DFT results

GGA-PBEsol gives Sr2HfAlO6 in Fm-3m a ν_VRH of 0.267, a longitudinal acoustic velocity (polycrystalline average) of 6.646 km/s, a transverse wave speed cT in a polycrystalline solid of 3.744 km/s and a Debye characteristic temperature from elastic data of 537.9 K.
GGA-PBEsol gives InAl3N4 in R3m (+2.4% biaxial strain in the (0001) plane) a strain along the (0001) plane normal of -1.043 %.
GGA-PBEsol gives BeZn2SeTe2 in P63mc (on the lattice of BeZn2STe2) a lowest zone-centre optic mode frequency (negative when imaginary) of 27.19 cm^-1.
HSE06 predicts that NbPtCu4 in F-43m (-0.8% (110) biaxial strain) has a calculated electronic band gap of 0.00 eV.
rev-vdW-DF2 gives vacancy-ordered layered perovskite cesium bismuth bromide a mean atomic volume of 39.1 Å3/atom. Experiment gives it a volume of 38.79 Å³/atom (diffraction).
HSE06+D3(BJ) gives La3YTeSe3At4 in Cm a mean atomic volume of 36.7 Å3/atom.
r²SCAN predicts that Al3B2As5 in R3m (+2.4% (10-10) biaxial strain) (remark: without LO-TO splitting) has a top zone-centre optical mode of 634 cm^-1.
r²SCAN predicts that MoVN in P3m1 has a ρ of 7.822 g/cc, an avg. NN distance rNN of 2.025 Å, an a-axis length of 2.951 Å, a c lattice constant of 4.530 Å and a mean distance d_avg of the 3 nearest atoms from the Mo site of 2.126 Å.
BEEF-vdW predicts that Ti3Zn in I4/mmm (remark: without LO-TO splitting) has a top zone-centre optical mode of 270 cm^-1.
HISS+SOC gives Ca2CuB in R3m (remark: doubtful) a mean Fermi velocity ⟨vF⟩ of 4.479 10⁵ m/s.
GGA-PBEsol predicts that SnSiC in Imm2 has an electronic density of states near the Fermi level (within about 0.2 eV) of 0.210 states/eV per atom.
LDA predicts that ordered Cd0.6Hg0.4Se0.2Te0.8 in I-4m2 (remark: without LO-TO splitting) has a top zone-centre optical mode of 182 cm^-1.
r²SCAN gives ZnCrF6 in R-3 a calculated electronic band gap of 0.66 eV.
r²SCAN gives Ta2NbWO6 in R3 a formation energy from the elements of -2.12 eV per atom.
PET-MAD-S 1.6 (machine-learned potential) gives B4P2AsSb in Pmm2 a mean atomic volume of 13.6 Å3/atom.
r²SCAN gives Al3As2Sb in Imm2 (remark: doubtful) a direction-averaged hole mass mh (harmonic mean) of 0.254 mₑ.
rev-vdW-DF2 gives MoPt2Au2 in P-3m1 an electronic density of states near the Fermi level (within about 0.2 eV) of 0.882 states/eV per atom.
r²SCAN gives Sr2InRh3O8 in R3m an electron effective mass m* of 1.07 mₑ.
r2SCAN+rVV10 predicts that Pb4SSeTe2 in R-3m (remark: doubtful) has a direction-averaged hole mass mh (harmonic mean) of 0.124 mₑ.
r²SCAN predicts that ordered Sn0.4Si0.6 in Imm2 has a formation energy from the elements of 0.16 eV per atom.
r²SCAN predicts that ScAu4 in I4/m (+2.4% [110] uniaxial strain) has an electronic density of states near the Fermi level (within about 0.2 eV) of 0.276 states/eV per atom, a strain energy Es of 2.962 meV/atom and a uniaxial stress σ (positive in tension) of 2.250 GPa.
GGA-PBEsol gives Cs2AgAuCd2Se4 in C2/m a longitudinal acoustic velocity (polycrystalline average) of 2.221 km/s, a transverse wave speed cT in a polycrystalline solid of 1.151 km/s and a Debye characteristic temperature from elastic data of 123.7 K.
SevenNet-l3i5 (machine-learned potential) gives TiV4W in F-43m (-1% (001) biaxial strain) a mean atomic volume of 14.6 Å3/atom.
r²SCAN gives BAl4As4Sb in Imm2 an electron effective mass m* of 0.24 mₑ.